V6Mo5Ir [Immm, no. 71], neutral Mo antisite on the vanadium site (Mo_{V}) (8-fold site), 24-atom host supercell | DFT (PBEsol) | N(E) within ~0.4 eV of EF: 0.585 states/eV per atom
Co2HfSi2 [I4/mmm], Ir substituting for Hf, 20% Ir | rev-vdW-DF2 | N(E) within ~0.4 eV of EF: 0.564 states/eV per atom
Mg6YAg4 [P-6m2], neutral Ag vacancy (9-fold site), 33-atom cell, from the pure elements | rev-vdW-DF2 (remark: doubtful: it includes the strain energy of another functional's geometry) | defect formation enthalpy ΔHf: 0.63 eV
Zr4N3 [P-1, no. 2], substitutional Mo impurity at the Zr site (Mo_{Zr}) (5-fold site), 1/16 substitution | r²SCAN+SOC | N(E) within ~0.4 eV of EF: 0.408 states/eV per atom
CdSnS2 [P4/mmm, no. 123] | r²SCAN+rVV10 | N(E) within ~0.4 eV of EF: 0.139 states/eV per atom
SnSi6C [Cm, no. 8], (010) surface, 5.5 Å thin film | DFT-LDA | E_vac − E_CBM: 4.95 eV
NbSe2IBr [P-1, no. 2], substitutional S impurity at the I site (S_{I}), 1/6 substitution | DFT (PBEsol) | net magnetic moment of the simulation cell (spin only): 1 μ_B | maximum local spin moment: 0.502 μ_B
HfTa5C6 [P-3m1, no. 164], substitutional Zr impurity at the Hf site (Zr_{Hf}), 1/4 substitution | DFT (r2SCAN) | a: 3.177 Å | unit-cell edge length c: 15.55 Å | doped-site bond distance d_avg, averaged over the 6 nearest neighbours: 2.308 Å | volume change per atom: 0.183 %
Mo2SSeTe2 [Cm, no. 8], nanosheet, 4 layers thick | r²SCAN+D3(BJ) | hole eff. mass (directional harmonic avg.): 1.681 m_e
ordered Mg0.5Cd0.5O [Pmmn, no. 59] | MACE-MPA-0 (machine-learned potential) (remark: without LO-TO splitting) | highest Γ-point phonon frequency: 483 1/cm
CaYPd4Al2 [P-6m2, no. 187], (11-20) surface, 10.8 Å thin film | r²SCAN+D3(BJ) | N(E) within ~0.2 eV of EF: 0.500 states/eV per atom
CuAuBi2Te6 [Cm] | DFT (PBEsol) | ΔE_mix vs. Cmc21 CuBiTe3 and Cmc21 AuBiTe3: 2.135 meV/atom
Sc6Al2CN [Fm-3m, no. 225], neutral Sc antisite on the Al site (Sc_{Al}), relative to the pure elements, supercell of 40 atoms | PET-MAD-S 1.6 (machine-learned potential) | defect formation enthalpy ΔHf: 2.94 eV
Zr3Co2PdAl3 [P-62m, no. 189], (10-10) surface, 18.0 Å thin film | vdW-DF-cx | E_vac − EF: 3.35 eV
Sr4Zn2As2BiSb [Cm] | DFT (r2SCAN) | volume: 30.7 A^3/atom
AgCu2BiF8 [I422, no. 97], neutral Ag antisite on the Cu site (Ag_{Cu}), 24-atom host supercell | DFT (r2SCAN) (remark: doubtful) | net magnetic moment of the simulation cell (spin only): 2 μ_B
Nb4Co4Si3Ge [P-43m, no. 215] | OFR2 | formation enthalpy: -0.66 eV atom⁻¹
In3GaAs2Sb2 [C2/m, no. 12], (100) surface, 20.1 Å thin film | DFT (r2SCAN) | N(E) within ~0.2 eV of EF: 0.481 states/eV per atom
orthorhombic Cu2GeSe3 [Imm2], (010) surface, 5.8 Å film | DFT (r2SCAN) | E_vac − EF: 4.89 eV
RbNaCuAs [P21/m, no. 11] | TASK | hole eff. mass (directional harmonic avg.): 0.604 m_e
TaMoO4 [I41md, no. 109], (110) surface, 7.3 Å thin film | MS0 (remark: doubtful: it includes the strain energy of another functional's geometry) | surface energy per unit area: 1.25 J/m²
Sr2PdAg [Fm-3m, no. 225] | PET-MAD-S 1.6 (machine-learned potential) | Hill-averaged shear modulus GH: 15.84 GPa | Hill-averaged Young's modulus: 42.21 GPa | C11: 66.14 GPa | C12: 29.84 GPa | C44: 14.47 GPa | Poisson's ratio νH in the Hill approximation: 0.332
2H-WS2 [P63/mmc], sheet, 1 layer | rev-vdW-DF2 | E_vac − E_CBM: 4.01 eV [lab value: WS2 (R3m): electron affinity = 3.62 eV (film, 1 layer, inverse photoemission with UPS)]
ZrO2 [C2/m, no. 12] | DFT (r2SCAN) | volume: 14.9 A^3/atom [lab value: ZrO2 (P21/c): volume = 11.70 Å³/atom (diffraction)]